We ran LAK on a neutral carbon vacancy defect (Vac_C) (next to 3 Hf and 3 Ti) in Ti3Hf2C2N3 (No. 160) (40 atoms/cell) and found that its electronic DOS in a window of about ±0.4 eV centered on the Fermi energy is 0.327 states/eV per atom.

We ran GGA-PBE on Ti2PBr (No. 187) and found that its formation energy per atom is -0.86 eV atom⁻¹.

We ran MACE-MPA-0 (machine-learned potential) on neutral antisite thorium on the yttrium sublattice (Th_Y) in YTh3 (No. 221) (32-site supercell, μ_Th at the Th-rich limit) and found that its defect formation enthalpy ΔH_f is -0.02 eV.

We ran GGA-PBE on the (11-20) surface of Pb4SnSe5 (R-3m) (4.4 Å film) and found that its average nearest-neighbor distance is 2.832 Å, its extent of the slab's atomic coordinates along the surface normal is 1.975 Å and its minimum nearest-neighbour distance is 2.762 Å.

We ran GGA-PBEsol on the neutral nitrogen self-interstitial (N_i) in willemite-II Si3N4 (28 atoms/cell) and found that its total magnetic moment per cell is 1 μB and its maximum spin magnetic moment on a single atom is 0.216 μB.

When a (001) slab of reidite (ZrSiO4) (No. 88) (slab thickness = 5.3 Å) is calculated with LDA, the ionisation energy is 7.68 eV.

We ran GGA-PBEsol on Mg2ZnO3(10-10) (No. 164) (slab thickness = 7.8 Å) and found that its ionisation energy is 4.06 eV.

When a neutral molybdenum vacancy defect (Vac_Mo) in a sheet of MoS2 (supercell of 36 atoms at an in-plane biaxial strain of +1.2%) is calculated with GGA-PBEsol, the electron affinity is 5.59 eV.

We ran HSEsol on a freestanding sheet of WSSe (No. 164) (4L) and found that its ionisation energy is 5.63 eV.

We ran GGA-PBEsol on InGaAsN (No. 25) and found that its electronic DOS in a window of about ±0.4 eV centered on the Fermi energy is 0.248 states/eV per atom and its alloy formation enthalpy from the P-4m2 parent compounds InGaN2 and InGaAs2 is 232.6 meV atom⁻¹.

When 1T-LiTiS2(10-10) (No. 164) (slab thickness = 11.7 Å) is calculated with r²SCAN (remark: doubtful: it includes the strain energy of another functional's geometry), the surface energy γ is 0.65 J/m^2.

When Ti3CoPd2Ge3 (No. 38) is calculated with GGA-PBE, the unit-cell parameter a is 3.732 Å, the unit-cell parameter b is 11.46 Å, the unit-cell parameter c is 6.384 Å, the density is 7.703 g/cc, the average nearest-neighbor distance is 2.495 Å and the minimum nearest-neighbour distance is 2.371 Å.

We ran vdW-DF on the (11-20) surface of NiCo2SiGe (P-6m2) (5.7 Å film) (remark: doubtful: it includes the strain energy of another functional's geometry) and found that its surface energy γ is 1.58 J/m^2.

We ran GGA-PBE on Ge2Si5C (I-4) and found that its calculated band-gap energy is 0.26 eV.

We ran r²SCAN on Ru2FePb(110) (No. 225) (slab thickness = 8.8 Å) and found that its electronic DOS in a window of about ±0.2 eV centered on the Fermi energy is 0.716 states/eV per atom, its electron spin polarization in an energy window around E_F is 7.58 % and its maximum spin magnetic moment on a single atom is 3.315 μB.

We ran SevenNet-l3i5 (machine-learned potential) on Bi4PO4Cl (No. 12) and found that its G_Hill is 23.57 GPa and its modulus of elasticity (Hill average) is 60.19 GPa.

When B4AlAs5 (No. 44) is calculated with HSE06@PBE, the calculated band-gap energy is 1.22 eV.

When CaPbTi2O5S (No. 38) is calculated with r²SCAN+rVV10 (remark: doubtful: the cell and its end members may not have kept one structure), the alloy formation enthalpy from the Amm2 parent compounds Pb2Ti2O5S and Ca2Ti2O5S is 17.96 meV atom⁻¹.

We ran GGA-PBEsol on B1 HfN(001) (slab thickness = 13.5 Å) and found that its electronic DOS in a window of about ±0.2 eV centered on the Fermi energy is 0.271 states/eV per atom.

We ran GGA-PBEsol on a neutral tin vacancy defect (Vac_Sn) (site 1 of 2) in PbSn3O8 (No. 65) (24 atoms/cell) and found that its total magnetic moment per cell is 4 μB and its maximum spin magnetic moment on a single atom is 0.542 μB.

We ran rev-vdW-DF2 on a neutral rhenium vacancy defect (Vac_Re) in ReNCl4 (No. 79) (24-atom supercell, referenced to the pure elements) and found that its defect formation enthalpy ΔH_f is 6.04 eV.

We ran GGA-PBEsol on a (010) film of CoFe (about 10 Å thick ({110} on the underlying cubic axes), with Mn for the outermost Fe) and found that its net magnetic moment μ is 2.24 μB per atom.

We ran GGA-PBEsol on TiGeSi(001) (No. 15) (slab thickness = 10.8 Å) and found that its electronic DOS in a window of about ±0.2 eV centered on the Fermi energy is 0.638 states/eV per atom.

We ran SCAN on bismuth incorporated on the tellurium sublattice (Bi_Te) in PtSTe (No. 156) (1 out of 9) (remark: doubtful: it includes the strain energy of another functional's geometry) and found that its substitution energy is 0.12 eV.

When VPtNi(001) (No. 15) (slab thickness = 8.5 Å) is calculated with GGA-PBEsol, the electronic DOS in a window of about ±0.2 eV centered on the Fermi energy is 1.117 states/eV per atom.

When IrPd2Ni3Si3 (No. 38) is calculated with GGA-PBEsol, the formation energy per atom is -0.65 eV atom⁻¹.

When ordered AgAsS1.5TeSe0.5 (No. 8) is calculated with GGA-PBEsol, the formation energy per atom is 0.05 eV atom⁻¹.

We ran GGA-PBE on WCoSi(100) (No. 62) (slab thickness = 9.0 Å) and found that its E_vac − E_F is 4.82 eV.

We ran SevenNet-0 (machine-learned potential) on a neutral oxygen vacancy defect (Vac_O) (4-fold site) in ordered Hf0.75Ti0.25O2 (No. 121) (24-atom supercell, referenced to the pure elements) and found that its defect formation enthalpy ΔH_f is 5.97 eV.

We ran LDA on ordered Al0.25Ga0.75N(010) (No. 8) (slab thickness = 6.3 Å) and found that its ionisation energy is 6.15 eV.

When anatase-type ZrO2(110) (slab thickness = 5.7 Å) is calculated with HSE06@PBE, the calculated band-gap energy is 5.80 eV. In the lab, bulk ZrO2 (P21/c) shows a band gap of 5.5 eV.

When the (100) surface of MnVO4 (Cmmm) (12.6 Å film) is calculated with r²SCAN, the electronic DOS in a window of about ±0.2 eV centered on the Fermi energy is 0.248 states/eV per atom, the electron spin polarization in an energy window around E_F is 99.86 % and the maximum spin magnetic moment on a single atom is 2.670 μB.